Calculated properties

Q: What does HSE give for AgMg₂F₅ (Cmcm, orthorhombic) (biaxial ε∥ = -2%, (001) plane)?
A: The unit-cell edge length a is 3.819 angstrom, the b-axis lattice constant is 10.11 angstrom, the length of lattice vector c is 10.29 angstrom, the density is 4.208 g/cm3, the mean nearest-neighbour distance is 2.020 angstrom and the shortest Ag–neighbor distance in the first coordination shell is 2.405 angstrom.

Task: estimate the r²SCAN result for C₁₄H₁₈Br₂At₂N₂ (P1̄, triclinic) (uniaxial [100] strain of -1.5%).
Answer: unit-cell edge length a 7.613 angstrom, b-axis lattice constant 8.413 angstrom, length of lattice vector c 8.788 angstrom, density 2.627 g/cm3, mean nearest-neighbour distance 1.298 angstrom and shortest N–neighbor distance in the first coordination shell 1.351 angstrom

Task: estimate the r²SCAN result for CuPd₂Pt₃ (P3̄m1, trigonal).
Answer: unit-cell edge length a 2.743 angstrom, length of lattice vector c 13.48 angstrom, density 16.29 g/cm3, mean nearest-neighbour distance 2.687 angstrom, shortest Pd–neighbor distance in the first coordination shell 2.743 angstrom and d_max from Pd to its first coordination shell 2.819 angstrom

Q: What does r²SCAN give for MoTi₂Ge₆ (C222, orthorhombic) (biaxial ε∥ = -0.5%, (001) plane)?
A: The unit-cell edge length a is 4.866 angstrom, the b-axis lattice constant is 8.446 angstrom, the length of lattice vector c is 6.720 angstrom, the density is 7.545 g/cm3, the mean nearest-neighbour distance is 2.634 angstrom and the shortest Mo–neighbor distance in the first coordination shell is 2.649 angstrom.

Task: estimate the HSE06+D3 result for C₇H₆N₄S₃ (P1̄, triclinic).
Answer: unit-cell edge length a 8.060 angstrom, b-axis lattice constant 8.368 angstrom, length of lattice vector c 8.356 angstrom, density 1.615 g/cm3 and mean nearest-neighbour distance 1.291 angstrom
When C7H6N4S3 (P-1) is measured, a = 7.886, b = 8.289, c = 8.34 Å (single crystal, 100 K, single-crystal X-ray diffraction, on the paper's own axes).

Task: estimate the r²SCAN+D3(BJ) result for ordered BiSbS₁.₅Te₁.₅ (P2/m, monoclinic).
Answer: unit-cell edge length a 7.044 angstrom, b-axis lattice constant 4.143 angstrom, length of lattice vector c 10.30 angstrom, density 6.360 g/cm3, mean nearest-neighbour distance 2.777 angstrom and β (conventional cell) 97.78 deg

Q: What does r²SCAN give for Hf4ZrTi3O4 (Cm) (-0.8% biaxial strain in the (010) plane)?
A: The unit-cell edge length a is 10.02 angstrom, the b-axis lattice constant is 6.289 angstrom, the length of lattice vector c is 7.316 angstrom, the density is 9.970 g/cm3, the mean nearest-neighbour distance is 2.202 angstrom and the shortest O–neighbor distance in the first coordination shell is 2.142 angstrom.

Q: What does GGA-PBEsol give for NiCr₃P₄ (Pm, monoclinic)?
A: The unit-cell edge length a is 5.269 angstrom, the b-axis lattice constant is 3.035 angstrom, the length of lattice vector c is 5.893 angstrom, the density is 5.966 g/cm3 and the mean nearest-neighbour distance is 2.275 angstrom.

Q: What does r²SCAN give for ZnSn₂PbTe₄ (P4mm, tetragonal) (under 8 GPa)?
A: The unit-cell edge length a is 4.255 angstrom, the length of lattice vector c is 11.97 angstrom, the density is 7.818 g/cm3, the mean nearest-neighbour distance is 2.908 angstrom, the shortest Sn–neighbor distance in the first coordination shell is 2.879 angstrom and the d_max from Sn to its first coordination shell is 3.186 angstrom.

Task: estimate the rVV10 result for Sn₂Te₃ (R3̄m, rhombohedral) (biaxial ε∥ = +1.5%, (0001) plane).
Answer: unit-cell edge length a 4.419 angstrom, length of lattice vector c 60.23 angstrom, density 6.066 g/cm3, mean nearest-neighbour distance 3.057 angstrom, shortest Sn–neighbor distance in the first coordination shell 3.013 angstrom and d_max from Sn to its first coordination shell 3.417 angstrom

Q: What does r²SCAN give for VAu4 (C2/m)?
A: The unit-cell edge length a is 9.200 angstrom, the b-axis lattice constant is 3.991 angstrom, the length of lattice vector c is 6.521 angstrom, the density is 16.38 g/cm3, the mean nearest-neighbour distance is 2.831 angstrom and the β (conventional cell) is 134.7 deg.

Task: estimate the HSE06+D3 result for C₆H₃Cl₃ (C2/c, monoclinic) (under 2 GPa).
Answer: unit-cell edge length a 9.174 angstrom, b-axis lattice constant 10.93 angstrom, length of lattice vector c 6.740 angstrom, density 1.925 g/cm3, mean nearest-neighbour distance 1.312 angstrom and shortest H–neighbor distance in the first coordination shell 1.080 angstrom

Q: What does r²SCAN give for Ruddlesden–Popper V₂Sr₃O₇ (under 1.5 GPa)?
A: The unit-cell edge length a is 3.838 angstrom, the length of lattice vector c is 20.09 angstrom, the density is 5.351 g/cm3, the mean nearest-neighbour distance is 2.083 angstrom, the shortest Sr–neighbor distance in the first coordination shell is 2.485 angstrom and the d_max from Sr to its first coordination shell is 2.719 angstrom.
Experimentally, V2Sr3O7 (tetragonal, I4/mmm) at ambient pressure has a = 3.839, c = 20.25 Å (polycrystal, powder X-ray diffraction).

Q: What does r²SCAN give for Sn₂InAg₉ (P6̄m2, hexagonal) (biaxial ε∥ = +1.5%, (0001) plane)?
A: The unit-cell edge length a is 3.117 angstrom, the length of lattice vector c is 28.00 angstrom, the density is 9.323 g/cm3, the mean nearest-neighbour distance is 2.906 angstrom, the shortest Sn–neighbor distance in the first coordination shell is 3.049 angstrom and the d_max from Sn to its first coordination shell is 3.117 angstrom.

Q: What does GGA-PBEsol give for Ti₃Se₄ (C2/m, monoclinic) (uniaxial [001] strain of +0.75%)?
A: The unit-cell edge length a is 13.35 angstrom, the b-axis lattice constant is 3.468 angstrom, the length of lattice vector c is 6.430 angstrom, the density is 5.808 g/cm3, the mean nearest-neighbour distance is 2.538 angstrom and the shortest Ti–neighbor distance in the first coordination shell is 2.515 angstrom.

Task: estimate the r²SCAN result for ordered Ta₀.₅Nb₀.₅WRu₂Co₄ (I4mm, tetragonal).
Answer: unit-cell edge length a 5.224 angstrom, length of lattice vector c 14.66 angstrom, density 12.60 g/cm3 and mean nearest-neighbour distance 2.549 angstrom